Computed values

Q: What does PBE give for B2 CoFe [Pm-3m] (+3% uniaxial strain along [111])?
A: The theoretical band-gap energy is 0.00 eV.
When unstrained CoFe (phase not stated) is measured, the band gap is 0 eV (metallic, no gap).

Task: estimate the rev-vdW-DF2 result for Zr$_4$Se$_3$Te$_5$ [Pm, no. 6].
Answer: theoretical band-gap energy 0.00 eV

Q: What does HSE06@PBE give for indium gallium oxide (InGaO$_3$) [R3c, no. 161] (-1.5% biaxial strain in the (11-20) plane)?
A: The theoretical band-gap energy is 3.06 eV.
In the lab, unstrained InGaO3 (β-Ga2O3 type, C2/m) shows a band gap of 3.3 eV (approximate).

Q: What does LDA give for hafnium carbide (Hf$_8$C$_5$) [R$\bar{3}$m, no. 166] (on the lattice of Ti8C5)?
A: The theoretical band-gap energy is 0.00 eV.

Q: What does PBE+D2 give for lithium magnesium arsenide (LiMgAs) [F$\bar{4}$3m, no. 216] (-0.75% uniaxial strain along [001])?
A: The theoretical band-gap energy is 1.28 eV.

Q: What does PBE give for molybdenum aluminum boride (Mo$_2$AlB$_2$) [Cmmm, no. 65] (on the lattice of Mn2AlB2)?
A: The theoretical band-gap energy is 0.00 eV.

Task: estimate the GW (G0W0 from PBE) result for cadmium metaarsenate (CdAs$_2$O$_6$) [P$\bar{3}$1m, no. 162] (+3% biaxial strain in the (0001) plane).
Answer: theoretical band-gap energy 3.26 eV

Task: estimate the LDA result for D0c AlPt$_3$.
Answer: theoretical band-gap energy 0.00 eV

Q: What does r2SCAN give for hexagonal Li3Sb [P63/mmc] (at 1.5 GPa)?
A: The theoretical band-gap energy is 0.78 eV.
In experiments on Li3Sb (α, Na3As type, P63/mmc) at ambient pressure, the band gap is 1.0 eV (thermal gap, approximate).

Task: estimate the HSE06 result for Sr3Al3Si2TaO14 [P321].
Answer: theoretical band-gap energy 6.43 eV

Q: What does PBEsol give for a freestanding sheet of Pt$_2$Sn$_2$S$_4$Te$_3$Se (+1.5% uniaxial strain along a shortest lattice vector)?
A: The theoretical band-gap energy is 0.00 eV.

Task: estimate the r2SCAN result for Mg$_8$S$_7$Se [P3m1, no. 156] (-0.5% uniaxial strain along [1-100]).
Answer: theoretical band-gap energy 3.22 eV

Q: What does HSE06@PBE give for Pt$_4$NaKSe$_3$S$_3$ [Cm, no. 8] (-1.6% biaxial strain in the (001) plane)?
A: The theoretical band-gap energy is 1.83 eV.

Task: estimate the PBEsol result for Ga7P3Sb4 [R3m] (+2% uniaxial strain along [0001]).
Answer: theoretical band-gap energy 0.00 eV

Task: estimate the HSE06@PBE result for W2Se3S [Cm] (+3% biaxial strain in the (100) plane, other dimensions held).
Answer: theoretical band-gap energy 1.18 eV

Task: estimate the PBE0 result for lithium zinc hafnium hydride (Li$_2$ZnHfH$_8$) [P$\bar{1}$, no. 2] (at 5 GPa).
Answer: theoretical band-gap energy 3.65 eV

Q: What does HSE06@PBE give for magnesium zinc oxide (MgZnO$_2$) [Pmn2$_1$, no. 31] (+1% biaxial strain in the (001) plane)?
A: The theoretical band-gap energy is 3.50 eV.
Measurements on Mg0.5Zn0.5O (alloy) find a band gap of 4.5 eV (film, metastable solid solution).

Q: What does SCC-DFTB (tight binding) give for Si [Ia-3] (-2% biaxial strain in the (001) plane)?
A: The theoretical band-gap energy is 0.00 eV.
As measured, unstrained Si (Ia-3) has a band gap of 0.03 eV (far-infrared transmission).

Q: What does B3LYP give for GeSi$_3$ [P3m1, no. 156] (at 0.5 GPa)?
A: The theoretical band-gap energy is 1.67 eV.

Q: What does HSE06@PBE give for GeSiO$_4$ [Cc, no. 9] (+2% biaxial strain in the (100) plane, other dimensions held)?
A: The theoretical band-gap energy is 6.54 eV.

Task: estimate the PBEsol result for Pb2SnHfO6 [R3m] (-3% uniaxial strain along [11-20]).
Answer: theoretical band-gap energy 2.81 eV

Q: What does BLYP give for WSiAs [P4/nmm] (on the lattice of TaSiAs)?
A: The theoretical band-gap energy is 0.00 eV.

Task: estimate the RPBE result for Fe2Co3Pt3 [P4mm] (+1% uniaxial strain along [100]).
Answer: theoretical band-gap energy 0.00 eV

Q: What does GW (G0W0 from PBE) give for hafnium oxide (HfO$_2$) [P4$_2$/nmc, no. 137] (+0.8% biaxial strain in the (001) plane)?
A: The theoretical band-gap energy is 6.22 eV.
Experimentally, unstrained HfO2 (monoclinic, P21/c) has a band gap of 6.0 eV (approximate).